Computed values

We ran PBEsol+D3 on Al2CS [#156] and found that its mean atomic volume is 15 Å^3/atom.
We ran DFT (PBEsol) on AgAuMg6 [#139] and found that its mean atomic volume is 19 Å^3/atom.
When NbTaLi2O6 [#146] (at a pressure of 1.5 GPa) is calculated with MACE-MPA-0+D3(BJ) (machine-learned potential), the mean atomic volume is 11 Å^3/atom.
When NbTiSi2 [#65] (under biaxial strain of -1.2% in the (001) plane) is calculated with LAK, the mean atomic volume is 15 Å^3/atom.
We ran DFT (PBEsol) on GaAl3N4 [Cm] (-1.5% biaxial strain in the (001) plane) and found that its mean atomic volume is 10 Å^3/atom.
We ran PET-OMAD-S (machine-learned potential) on ZnHgTe2 [#115] and found that its mean atomic volume is 31 Å^3/atom.
In experiments on Bi2O2Se (I4/mmm), the volume is 18.49 Å³/atom (diffraction). When bismuth oxyselenide [#139] is calculated with DFT (LDA), the mean atomic volume is 18 Å^3/atom.
We ran DFT (PBEsol) on NiMn2O3 [#164] ([0001] axis strained uniaxially by -1.6%) and found that its mean atomic volume is 10 Å^3/atom.
Experiment gives Ta2O5 (Pmmm) at ambient pressure a volume of 12.73 Å³/atom (diffraction). When Ta2O5 [Pmmn] (at 3 GPa) is calculated with DFT (PBE), the mean atomic volume is 14 Å^3/atom.
When Bi2Sb2S3Te3 [#8] (under biaxial strain of -2% in the (010) plane) is calculated with MACE-MPA-0+D3(BJ) (machine-learned potential), the mean atomic volume is 28 Å^3/atom.
We ran DFT (PBEsol) on GaScO3 [#194] and found that its mean atomic volume is 11 Å^3/atom.
We ran DFT (r2SCAN) on SnPbSr2O6 [#225] and found that its mean atomic volume is 14 Å^3/atom.
When GeSi2 [#44] (at a pressure of 0.5 GPa) is calculated with Tersoff (force field), the mean atomic volume is 21 Å^3/atom.
When HfO2 (P21/c) is measured, the volume is 11.53 Å³/atom (diffraction). We ran vdW-DF-cx on tetragonal hafnia and found that its mean atomic volume is 11 Å^3/atom.
We ran PET-OMat-S (machine-learned potential) on Hf2RuNi [I4/mmm] and found that its mean atomic volume is 17 Å^3/atom.
Experiment gives OsSi (P213) a volume of 13.22 Å³/atom (diffraction). When osmium monosilicide [#194] (initially wurtzite) is calculated with DFT (LDA), the mean atomic volume is 17 Å^3/atom.
We ran DFT (PBE) on Zn3MgCa2O6 [#146] and found that its mean atomic volume is 14 Å^3/atom.
When Al2SiO5 (P-1) at ambient pressure is measured, the volume is 9.13 Å³/atom (diffraction). We ran rigid-ion Morse (force field) on kyanite (Al2SiO5) [#2] (at a pressure of 4.5 GPa) and found that its mean atomic volume is 9 Å^3/atom.
We ran MACE-MPA-0 (machine-learned potential) on Zr3HfN4 [#164] and found that its mean atomic volume is 12 Å^3/atom.
We ran SevenNet-l3i5 (machine-learned potential) on NiFeB2 [#26] ([100] axis strained uniaxially by -2.25%) and found that its mean atomic volume is 8 Å^3/atom.
When Sb4S4BrI3 [Pm] (-0.5% uniaxial strain along [001]) is calculated with PBE+D3(BJ), the mean atomic volume is 28 Å^3/atom.
We ran PET-MAD-S 1.6 (machine-learned potential) on In3Ag3Mg2 [#187] and found that its mean atomic volume is 20 Å^3/atom.
We ran DFT (PBE) on monoclinic copper germanium sulfide and found that its mean atomic volume is 19 Å^3/atom.
We ran rev-vdW-DF2 on MoWS2Te2 [#156] (at a pressure of 2 GPa) and found that its mean atomic volume is 21 Å^3/atom.
When FeCuP [#189] is calculated with SevenNet-l3i5 (machine-learned potential), the mean atomic volume is 12 Å^3/atom.
We ran rVV10 on Hg2SSe [#38] and found that its mean atomic volume is 25 Å^3/atom.
When InSc2YN4 [#166] is calculated with TPSS, the mean atomic volume is 13 Å^3/atom.
We ran rigid-ion Morse (force field) on SnFeLiO4 [#119] and found that its mean atomic volume is 11 Å^3/atom.
We ran PET-OMat-S (machine-learned potential) on FeMn2Te3 [#155] (under biaxial strain of -0.75% in the (0001) plane) and found that its mean atomic volume is 21 Å^3/atom.
We ran PET-OMat-S (machine-learned potential) on ZrSn3S8 [R-3m] (+1.6% uniaxial strain along [0001]) and found that its mean atomic volume is 25 Å^3/atom.
Measurements on Pd5La (P6/mmm) find a volume of 17.97 Å³/atom (diffraction). We ran WC on Pd5La [#191] and found that its mean atomic volume is 18 Å^3/atom.
When Er4Co7Ga6 [Im-3m] is calculated with DFT (PBE), the mean atomic volume is 16 Å^3/atom.